Calculated properties

At the PBE0 level, In₄P₃Sb (P-43m) shows a computed smallest valence-to-conduction band gap at the same k-point of 1.223 eV. At the PBE level, RhTe (P63/mmc) shows a volume of 20.6 Å3/atom. When it is measured, the volume is 19.51 Å³/atom (diffraction). According to AM05, AuCu₃Sc₄ (Im-3m) has a heat of formation of -0.37 eV atom⁻¹. According to PBEsol, NiSc (Pm-3m) (at 8 GPa) has a density of states within about 0.2 eV of the Fermi energy of 0.610 states/eV per atom, a mean carrier speed at the Fermi energy of 6.362 10⁵ m/s, a Voigt–Reuss–Hill shear modulus of 57.17 GPa, a Young's modulus (Voigt–Reuss–Hill average) of 152.2 GPa, a second-order elastic constant C11 of 218.0 GPa and a second-order elastic constant C12 of 116.7 GPa. According to PBE, AlInN₂ (P3m1) has a heat of formation of -0.65 eV atom⁻¹. At the LDA level, defect chalcopyrite mercury selenogallate shows a hole effective mass mh* harmonically averaged over directions of 0.194 m₀. At the PET-OMAD-S+D3(BJ) (machine-learned potential) level, zinc-blende ZnS (F-43m) (at 4.5 GPa) shows a mean phonon thermal conductivity κph at a temperature of 300 K of 42.38 W/(m·K) and a Tr(κL)/3 at 300 K with zero isotopic mass variance of 49.64 W/(m·K). When ZnS (zincblende, F-43m) at ambient pressure is measured, the thermal conductivity is 0.26 W/(cm K) (300 K). At the PBE level, Sr4SeO3 (Pm-3m) shows a hole effective mass mh* harmonically averaged over directions of 0.768 m₀, a Voigt–Reuss–Hill shear modulus of 42.55 GPa, a Young's modulus (Voigt–Reuss–Hill average) of 103.9 GPa, a highest zone-center phonon frequency of the computed cell of 275.4 cm^-1, a ν_VRH of 0.221 and a longitudinal sound speed in the polycrystalline material of 5.103 km s⁻¹.